Computed values

Formula	Space group	Case	Theory	Remark	Result	measured
TlScSe2	P6_3/mmc	-	r²SCAN	without LO-TO splitting	highest phonon wavenumber at q = 0 (without LO–TO splitting) 291 cm-1	-
NiSn	P63/mmc	+0.75% uniaxial strain along [0001]	HSE	-	mean atomic volume 16.9 Å3/atom	unstrained NiSn (P63/mmc): volume 18.18 Å³/atom (diffraction)
Al5P3NSb	R3m	-	SevenNet-0 (machine-learned potential)	without LO-TO splitting	highest phonon wavenumber at q = 0 (without LO–TO splitting) 600 cm-1	-
PdAuIn2	Fm-3m	-	HISS+SOC	-	calculated energy band gap 0.00 eV	-
CdCu2GeSSe3	Cm	under 2 GPa	OFR2	-	mean atomic volume 21.3 Å3/atom	-
PdTa	P4/nmm	(001) plane strained biaxially by +3%	GGA-PBEsol	-	calculated energy band gap 0.00 eV	-
Ga2InBAsP3	Cm	-	GGA-PBEsol	-	ΔH_f -0.11 eV/atom	-
CuLu2O4	Cmce	-	LDA	doubtful: it includes the strain energy of another functional's geometry	ΔH_f -2.81 eV/atom	-
NbWB2	Amm2	-	r²SCAN	-	DOS within ~0.2 eV of E_F 0.353 states/eV per atom; avg. Fermi velocity v_F 6.151 10⁵ m/s; orientationally averaged unscreened plasma frequency 6.218 eV; product of resistivity and electron mean free path, averaged over directions 9.178 10⁻¹⁶ Ω m²	-
AlCuRu2	P4/mmm	-	rev-vdW-DF2	doubtful	avg. Fermi velocity v_F 3.875 10⁵ m/s	-
NiLaGe	I4_1md	-	HSE	-	DOS within ~0.2 eV of E_F 0.525 states/eV per atom	-
Mn3Al2Sn	P-3m1	-	MACE-MPA-0 (machine-learned potential)	-	ΔH_f -0.07 eV/atom	-
Al4P3As	I-42m	+2.4% uniaxial strain along [001]	r²SCAN	-	mean atomic volume 21.2 Å3/atom	-
NdCsS2	P6_3/mmc	(0001) plane strained biaxially by -1.5%	PBEsol+U	-	largest single-site spin moment (m_max) 2.964 Bohr magnetons; E(ε) − E(0) 3.607 meV atom⁻¹; average in-plane stress (tensile positive) -1.317 GPa	-
Mo9TiTa2	Immm	-	vdW-DF-C09	doubtful: it includes the strain energy of another functional's geometry	enthalpy of mixing ΔH_mix from the Immm end members TiMo3 and TaMo3 -3.721 meV atom⁻¹	-
Ni2CeB2C	I4/mmm	-	PET-OMat-S (machine-learned potential)	-	mean atomic volume 11.2 Å3/atom	-
SnScTe	P4/nmm	under 2 GPa	LDA	without LO-TO splitting	highest phonon wavenumber at q = 0 (without LO–TO splitting) 214 cm-1	-
PdK2H6	Fm-3m	-	HSE03	-	calculated E_g (direct) 4.308 eV	-
ZnMg5O6	P-3m1	(0001) plane strained biaxially by +0.75%	PET-OMat-S (machine-learned potential)	-	E(ε) − E(0) 1.213 meV atom⁻¹; average in-plane stress (tensile positive) 2.637 GPa	-
AlRbSbH	R3m	-	PET-MAD-S 1.6 (machine-learned potential)	without LO-TO splitting	highest phonon wavenumber at q = 0 (without LO–TO splitting) 1600 cm-1	-
Ti3Se2	I4/mmm	on the lattice of Hf3Se2	rVV10	without LO-TO splitting	highest phonon wavenumber at q = 0 (without LO–TO splitting) 314 cm-1	-
Ni4PdCr	F-43m	using the WPdNi4 cell parameters	HSE	-	DOS within ~0.2 eV of E_F 0.436 states/eV per atom; spin polarisation of the electronic states near the Fermi level -48.31 %; largest single-site spin moment (m_max) 3.755 Bohr magnetons	-
AlGaSc2N4	P4/mmm	-	PET-OMAD-S+D3(BJ) (machine-learned potential)	-	incompressibility 222 GPa	-
GaIn4As3Sb2	R3m	(11-20) plane strained biaxially by +1.5%	GGA-PBEsol	-	lowest optical-branch frequency at the BZ center (negative for an imaginary mode) 26.11 cm-1	-
Zn3PbO4	P-4m2	-	BLYP	-	electron effective mass m* 0.21 mₑ	-
Cd2SnSiSb4	I-42m	-	GGA-PBEsol	-	mean atomic volume 32.0 Å3/atom	-
ScAlO3	Pm-3m	-	LDA	-	mean atomic volume 9.0 Å3/atom	ScAlO3 (Pnma): volume 9.30 Å³/atom (293 K, diffraction)
IrMo	P4/mmm	-	r²SCAN	without LO-TO splitting	highest phonon wavenumber at q = 0 (without LO–TO splitting) 164 cm-1	-
Y2OSeF2	R-3m	-	GGA-PBEsol	without LO-TO splitting	highest phonon wavenumber at q = 0 (without LO–TO splitting) 541 cm-1	-
SnCu2MgSe3Te	Cm	-	SevenNet-l3i5 (machine-learned potential)	-	lowest optical-branch frequency at the BZ center (negative for an imaginary mode) 48.80 cm-1	-
Mg2SiGeAs4	I-4	-	vdW-DF3-opt2	-	electron effective mass m* 0.09 mₑ	-
WVCN	Pm	-	HSE	-	DOS within ~0.2 eV of E_F 0.067 states/eV per atom	-